First-principles data

As1 In6 P3 Sb2 (P3m1), -1% strain applied along the [0001] axis
functional: M06-HF
theoretical smallest direct gap: 4.278 eV

Ag5 Cr1 (Cmmm), all spins aligned parallel
functional: MS-B86bl
density of states within about 0.4 eV of the Fermi level: 0.330 states/eV per atom
spin polarisation near the Fermi level: 2.25 %
largest spin moment on one atom: 3.941 μB

CoSe (P42/mmc)
functional: PBEsol
volume: 16.1 Å³ per atom
experiment: CoSe (P63/mmc): volume 15.12 Å³/atom (diffraction)

Ir1 La1 Pd1 Sb2 (P4/nmm), -4.5% strain applied along the [001] axis
functional: PET-OMAD-S (machine-learned potential)
volume: 21.9 Å³ per atom

MgCd2Sn2Se5 (R-3m)
functional: SevenNet-l3i5 (machine-learned potential)
volume: 24.8 Å³ per atom

Mn1 Ni8 Pd1 Pt2 (Amm2)
functional: PBEsol
volume: 11.8 Å³ per atom

Mn1 Nb1 Rh2 (P4/mmm)
functional: PBEsol
bulk modulus: 219 GPa

hexagonal cesium vanadium trichloride
functional: PBEsol
remark: doubtful
energy of formation: -1.60 eV per atom

Ag2 Hf1 O6 S1 (R3)
functional: HSE06
energy of formation: -1.38 eV per atom

Cd1 Mg3 Se3 Te3 Zn2 (Cm)
functional: HSE12s
theoretical band gap: 2.30 eV

WCrNi6 (Pmm2)
functional: HSE06
theoretical band gap: 0.00 eV

CH₃Cl (Cmc2₁), at 4.5 GPa
functional: r²SCAN0
theoretical band gap: 8.27 eV